DFT results

Compound & Symmetry & System & Functional & Remark & Result & measured \\
\hline
platinum (Pt) & - & -1.2% biaxial strain in the (111) plane & LDA & - & volume 15 Å³/atom & unstrained Pt (Fm-3m): volume = 15.08 Å³/atom (diffraction) \\
AuCu3-type YSn3 & - & -3.6% uniaxial strain along [111] & PBE & - & mean Fermi velocity 6.744 10⁵ m/s; energy relative to the unstrained cell 6.832 meV/atom; uniaxial stress, positive in tension -2.536 GPa & - \\
Co2PtSi6 & I4/mmm & - & r2SCAN & - & volume 14 Å³/atom & - \\
SiO2 & C2221 & - & non-SCC DFTB (tight binding) & - & volume 14 Å³/atom & volume = 15.08 Å³/atom (diffraction) \\
SnGe3 & R3m & - & MACE-MPA-0 (machine-learned potential) & - & volume 26 Å³/atom & - \\
RuNiSi4 & C2/m & - & PBE & - & calculated band gap 0.0 eV & - \\
ZrCl4 & P2/c & at 3 GPa & PBE+D2 & doubtful & hole mass (harmonic mean over directions) 1.365 m_e & - \\
NiBi2PbO6 & R3 & - & PBEsol & - & largest spin moment on one atom 1.505 μB & - \\
Si4C3Ge & Amm2 & +0.8% uniaxial strain along [010] & LAK & - & calculated band gap 0.0 eV & - \\
hcp elemental silver & - & +1% uniaxial strain along [0001] & EAM (force field) & - & lowest optical phonon at the zone centre (negative if imaginary) 60.59 cm⁻¹ & - \\
CaSrHf2O6 & Amm2 & - & MACE-MPA-0 (machine-learned potential) & - & formation energy -3.5 eV/atom & - \\
CoGa2O4 & Fd-3m & - & TASK & - & net magnetic moment 0.0 μB/atom & - \\